First-principles data

We ran r²SCAN+D3(BJ) on In$_4$S$_3$Se$_3$ [P2/m] and found that its calculated VBM–CBM gap is 0.5 eV. We ran r2SCAN meta-GGA on rock salt terbium arsenide (+0.5% uniaxial strain along [110]) and found that its calculated VBM–CBM gap is 0.0 eV. We ran B3LYP on Al3NP2 [P3m1] (-1.5% biaxial strain in the (0001) plane) and found that its calculated VBM–CBM gap is 1.3 eV. We ran GGA-PBEsol on marcasite-type ruthenium diphosphide (at 8 GPa) and found that its calculated VBM–CBM gap is 0.4 eV. Experiment gives RuP2 (Pnnm) at ambient pressure a band gap of 1.0 eV (powder, 300 K, handbook value). When a freestanding sheet of ZrHfSe$_2$Te$_2$ is calculated with DFT-LDA, the calculated VBM–CBM gap is 0.0 eV. When calcite-type nickel(II) carbonate (-0.5% biaxial strain in the (0001) plane) is calculated with WC, the calculated VBM–CBM gap is 1.5 eV. When hexagonal Mn3Ga [P63/mmc] is calculated with GGA-PBEsol (remark: not the ground state), the calculated VBM–CBM gap is 0.0 eV. In experiments on Mn3Ga (tetragonal DO22, I4/mmm), the band gap is 0 eV (a metal, no gap). When Sn$_2$SSe$_3$ [P-3m1] (at 1.5 GPa) is calculated with HSE06@PBE, the calculated VBM–CBM gap is 1.2 eV. When H$_2$HgSiO$_4$ [Pm] is calculated with GW (G₀W₀@PBEsol), the calculated VBM–CBM gap is 2.2 eV. When CuPt-ordered In2AsSb [R3m] (-0.5% biaxial strain in the (10-10) plane) is calculated with GGA-PBE, the calculated VBM–CBM gap is 0.0 eV. When InAs0.50Sb0.50 (alloy, zinc blende, F-43m) is measured, the band gap is 0.11 eV (film, 5 K, magneto-infrared transmission). We ran LDA (VWN) on RePtS$_4$ [P2/m] (at 4 GPa) and found that its calculated VBM–CBM gap is 0.0 eV. We ran SCAN on BiSn$_2$Ni$_6$Sb [Pmm2] and found that its calculated VBM–CBM gap is 0.0 eV. When Nb2O5 [P21/m] (+2.4% uniaxial strain along [100]) is calculated with HSE06@PBE, the calculated VBM–CBM gap is 4.6 eV. Experiment gives Nb2O5 (phase not stated) a band gap of 3.4 eV (n-type). We ran DFT-LDA on SnInAg$_6$ [P4/mmm] (+2% uniaxial strain along [001]) and found that its calculated VBM–CBM gap is 0.0 eV. When Zn$_2$SSe [P3m1] is calculated with LAK, the calculated VBM–CBM gap is 2.3 eV. We ran HSE03 on TiGeO$_4$ [Pnc2] (on the lattice of SnGeO4) and found that its calculated VBM–CBM gap is 3.4 eV.